Computed values

We ran PET-MAD-S 1.6 (machine-learned potential) on YRu3Si2 [P6/mmm] (+1.5% biaxial strain in the (10-10) plane) and found that its volume per atom is 16 Å³ per atom.
We ran PBE+D3(BJ) on FeNbAs2Cl2 [P-6m2] (+1% biaxial strain in the (0001) plane) and found that its volume per atom is 18 Å³ per atom.
When In2GaAlO6 [P-6m2] (+0.5% biaxial strain in the (0001) plane) is calculated with MACE-MPA-0 (machine-learned potential), the volume per atom is 12 Å³ per atom.
When TiNb4VN6 [P3m1] is calculated with DFT (PBEsol), the volume per atom is 10 Å³ per atom.
We ran r2SCAN meta-GGA on InCuO [C2/c] (at 5 GPa) and found that its volume per atom is 16 Å³ per atom.
We ran DFT (PBEsol) on ScTi2BiO6 [R3] and found that its volume per atom is 11 Å³ per atom.
When C54 titanium disilicide (-1% uniaxial strain along [010]) is calculated with DFT-LDA, the volume per atom is 13 Å³ per atom. Experiment gives unstrained TiSi2 (Fddd) a volume of 14.14 Å³/atom (diffraction).
We ran DFT (PBEsol) on baddeleyite-type hafnium(IV) oxide (-3% biaxial strain in the (001) plane) and found that its volume per atom is 11 Å³ per atom. In experiments on unstrained HfO2 (P21/c), the volume is 11.53 Å³/atom (diffraction).